{"formula": "tetragonal zinc hafnium nitride (ZnHfN₂)", "sg": "No. 141", "xc": "r2SCAN meta-GGA", "threshold energy for strong absorption (10 per micrometer) [eV]": 3.333, "reflectance at 589 nm [%]": 26.47, "index of refraction at 589 nm": 3.119, "extinction coefficient at 589 nm": 0.001, "index of refraction at 193 nm": 1.871, "extinction coefficient at 193 nm": 1.572}
{"formula": "trigonal HfV₃S₅Te₃", "sg": "No. 156", "xc": "HSE06+D3(BJ)", "largest local magnetic moment (spin contribution) [Bohr magnetons]": 1.387}
{"formula": "tetragonal calcium zinc oxide (Ca₄ZnO₅)", "sg": "No. 79", "case": "+1% (001) biaxial strain", "xc": "GGA-PBEsol", "strain energy E_s [meV/atom]": 1.811, "direction-averaged in-plane stress σ_ip (positive for tension) [GPa]": 2.466}
{"formula": "Zn3SnPb2As3Sb3", "sg": "Cm", "xc": "r2SCAN meta-GGA", "ρ_calc [g/cm^3]": 6.273, "average nearest-neighbour interatomic distance [Å]": 2.622, "lattice constant a [Å]": 7.468, "cell parameter along the b axis [Å]": 12.95, "unit cell dimension c [Å]": 7.645, "angle between the a and c axes of the conventional cell [degrees]": 109.2}
{"formula": "Mg4La4N4SO3", "sg": "Cm", "case": "+4.5% biaxial strain in the (001) plane, other dimensions held", "xc": "PBEsol0", "calculated energy band gap [eV]": 2.43}
{"formula": "orthorhombic Ag₃Cu₃Pt intermetallic", "sg": "No. 63", "xc": "r2SCAN meta-GGA", "volume per atom [Å^3/atom]": 14.6}
{"formula": "trigonal WSnS₂Se₂", "sg": "No. 164", "xc": "rVV10", "mean density of states in a window of roughly ±0.2 eV centred on E_F [states/eV per atom]": 0.308}
{"formula": "rhombohedral calcium stannate", "sg": "No. 148", "xc": "rigid-ion Morse (force field)", "volume per atom [Å^3/atom]": 13.4, "experimental value": "volume 13.29 Å³/atom (diffraction)"}
{"formula": "tetragonal SrCu₂Ga₂ intermetallic", "sg": "No. 129", "xc": "HSE06 hybrid DFT", "min. optical phonon freq. at Γ (imag. as negative) [cm-1]": 31.33}
{"formula": "Ta4GaB", "sg": "P4/mcc", "xc": "r2SCAN meta-GGA", "heat of formation [eV per atom]": -0.48}
{"formula": "orthorhombic magnesium cadmium oxide (MgCd₃O₄)", "sg": "No. 47", "case": "+3% (001) biaxial strain", "xc": "MN15-L", "calculated energy band gap [eV]": 0.35}
{"formula": "WPd8", "sg": "I4/mmm", "xc": "HSE06 hybrid DFT", "volume per atom [Å^3/atom]": 14.8}
{"formula": "tetragonal Al₂Ge₂O₇", "sg": "No. 96", "xc": "HSE06 hybrid DFT", "calculated energy band gap [eV]": 5.16}
{"formula": "tetragonal PtNi₂CuTi₄ intermetallic", "sg": "No. 99", "xc": "MACE-MPA-0 (machine-learned potential)", "volume per atom [Å^3/atom]": 14.3}
{"formula": "monoclinic Cs₃K₃H₄F₂", "sg": "No. 5", "xc": "DFT-LDA", "remark": "doubtful: it includes the strain energy of another functional's geometry", "heat of formation [eV per atom]": -1.12}
{"formula": "Hf2V2C3N", "sg": "R-3m", "xc": "r2SCAN meta-GGA", "ρ_calc [g/cm^3]": 10.04, "average nearest-neighbour interatomic distance [Å]": 2.170, "lattice constant a [Å]": 3.140, "unit cell dimension c [Å]": 29.58, "average distance from the Hf site to its 6 nearest neighbors [Å]": 2.244}